Within DFT (r2SCAN), PbHg2MgS4 (I-4) is found to have a static dielectric constant ε_0 of 16.

trigonal AgYS2 (No. 156) was studied in DFT (PBEsol) (remark: without LO-TO splitting), where its highest Γ-point phonon frequency equals 321 cm⁻¹.

Within PET-MAD-S 1.6+D3(BJ) (machine-learned potential), tetragonal ordered Mg0.5Zn0.5Te (No. 122) is found to have a volume per atom of 30 Å³/atom.

Within RPA@r²SCAN, rutile SnO2 (P42/mnm) is found to have a formation enthalpy of -1.9 eV atom⁻¹. Measurements on SnO2 (P42/mnm) find a formation enthalpy of -2.006 eV/atom (tetragonal, 298 K).

Within MACE-MPA-0 (machine-learned potential), cubic RuMn4Ta (No. 216) ((111) in-plane biaxial strain of +2%) (remark: without LO-TO splitting) is found to have a highest Γ-point phonon frequency of 151 cm⁻¹.

tetragonal Ta2BaP2 (No. 139) was studied in hybrid DFT (HSE06), where its formation enthalpy equals -0.9 eV atom⁻¹.

monoclinic zirconium trisulfide (ZrS3) (No. 11) was studied in GFN1-xTB (tight binding) (remark: doubtful: it relaxed to a cell whose proportions differ from the given one's by over 8%), where its lowest optical-branch frequency at the BZ center (negative for an imaginary mode) equals 78.37 cm⁻¹.

Pb3SnO6 (R-3) was studied in DFT (r2SCAN), where its calculated band-gap energy equals 1.1 eV.

Within PET-MAD-S 1.6 (machine-learned potential), monoclinic AuCu5 (No. 12) is found to have a volume per atom of 13 Å³/atom.

Within DFT (r2SCAN), chalcopyrite copper gallium diselenide (No. 122) (+1% biaxial strain in (100), no Poisson relaxation) is found to have a calculated direct gap E_g,dir of 0.478 eV. Measurements on unstrained CuGaSe2 (chalcopyrite, I-42d) find a band gap of 1.67 eV.

Within DFT (PBEsol), zinc telluride (ZnTe) (under +1.5% shear between [001] and [110]) (remark: doubtful) is found to have an average high-frequency dielectric constant of 9.105 and a zero-frequency electronic refractive index (directional average) of 3.018. Measurements on unstrained ZnTe (F-43m) find an electronic permittivity of 7.28. Measurements on unstrained ZnTe (cubic, point group -43m, F-43m) find a refractive index of 3.06 (single crystal, at 589 nm).

Within DFT (PBEsol), CaTi2O4-type magnesium aluminate ([100] axis strained uniaxially by +0.75%) is found to have a volume per atom of 9 Å³/atom. In the lab, unstrained MgAl2O4 (Fd-3m) shows a volume of 9.45 Å³/atom (diffraction).

In2GaAsBi2 (Imm2) (on the lattice of In2GaAsSb2) was studied in DFT (r2SCAN), where its calculated band-gap energy equals 0.0 eV.

trigonal Pd2YAs2 (No. 164) (in the unit cell of YCu2As2) was studied in LAK, where its calculated band-gap energy equals 0.0 eV.

Within DFT (PBEsol), orthorhombic ordered Ga0.8Al0.2P0.8Sb0.2 (No. 44) (remark: doubtful) is found to have a static dielectric constant ε_0 of 14.

Within hybrid DFT (HSE06), ScGeSb (P4/nmm) is found to have a bulk modulus of 83 GPa.